Calculated properties

BLYP predicts that a neutral cobalt vacancy (V<sub>Co</sub>) in Co<sub>3</sub>YLa<sub>7</sub> [P3, no. 143] (33-atom cell, chemical potentials of the pure elements) (remark: doubtful: it includes the strain energy of another functional's geometry) has a formation energy of 0.25 eV.
SOGGA predicts that the (110) surface of NiAu4Zn3 [P4/mmm] (4.4 Å film) has a vacuum work function of 4.74 eV.
B3LYP gives a substitutional chlorine impurity at the sulfur site (Cl<sub>S</sub>) in Al<sub>2</sub>Cu<sub>2</sub>STe<sub>3</sub> [C2, no. 5] (site fraction 1/4) a theoretical max. energy gap near E<sub>F</sub> of 1.535 eV and a theoretical HOMO-LUMO gap of 0.000 eV.
r²SCAN predicts that neutral phosphorus on the aluminum site (P<sub>Al</sub>) (site 1 of 2) in Al<sub>2</sub>In<sub>4</sub>P<sub>3</sub>As<sub>3</sub> [P3m1, no. 156] (supercell of 48 atoms) has a mean outward displacement of first-shell atoms from the defect site of 0.029 Å and a largest atomic shift in the host crystal of 0.093 Å.
r2SCAN+rVV10 gives the Sr<sub>3</sub>SiO(100) surface [Pnma, no. 62] (film thickness 10.6 Å) a theoretical smallest valence-to-conduction band gap at the same k-point of 0.204 eV. Experimentally, Sr3SiO (Pnma) has an optical gap of 0.84 eV (from a Tauc plot for a direct gap, at room temperature, by diffuse reflectance, on a pressed powder).
vdW-DF3-opt1 predicts that the Ag<sub>2</sub>Pt<sub>5</sub>Mg(100) surface [I4/mmm, no. 139] (film thickness 9.8 Å) has a DOS near E<sub>F</sub> (about ±0.2 eV) of 0.760 states/eV per atom.
LDA gives Ga2Al2AsSb3 [Pm] a theoretical max. energy gap near E<sub>F</sub> of 0.263 eV and a theoretical HOMO-LUMO gap of 0.263 eV.
r²SCAN predicts that Co<sub>5</sub>FeB<sub>2</sub> [P2<sub>1</sub>, no. 4] has an E<sub>form</sub> of -0.14 eV atom⁻¹.
HSE06 predicts that the Mo<sub>4</sub>Nb(010) surface [Fmmm, no. 69] (film thickness 9.0 Å) (remark: doubtful: it includes the strain energy of another functional's geometry) has a surface energy σ of 3.09 J/m2.
HSE06 gives the ordered InCl<sub>0.6</sub>I<sub>0.4</sub>(010) surface [C2/m, no. 12] (film thickness 9.5 Å) a theoretical smallest valence-to-conduction band gap at the same k-point of 2.923 eV.
r²SCAN predicts that Hf<sub>4</sub>MgN<sub>5</sub> [I4/m, no. 87] has a DOS near E<sub>F</sub> (about ±0.2 eV) of 0.200 states/eV per atom.
HSE06 predicts that Nb<sub>2</sub>HfSb [Cmcm, no. 63] has a DOS near E<sub>F</sub> (about ±0.2 eV) of 0.441 states/eV per atom.
PET-OMat-S (machine-learned potential) gives Al<sub>4</sub>Fe<sub>5</sub>W [P4/mmm, no. 123] a volume per atom of 12.2 Å³/atom.
r²SCAN predicts that ordered Sn<sub>0.3125</sub>Ge<sub>0.375</sub>Si<sub>0.3125</sub> [P3m1, no. 156] has a DOS near E<sub>F</sub> (about ±0.4 eV) of 0.110 states/eV per atom.
GGA-PBEsol gives neutral zinc on the mercury site (Zn<sub>Hg</sub>) (site 2 of 2) in ordered Hg<sub>0.4</sub>Zn<sub>0.6</sub>Se [Cm, no. 8] (30-atom cell, chemical potentials of the pure elements) a formation energy of -1.02 eV.
r2SCAN+SOC gives the Ru<sub>6</sub>WTi<sub>5</sub>(001) surface [Immm, no. 71] (film thickness 19.4 Å) a vacuum work function of 4.55 eV.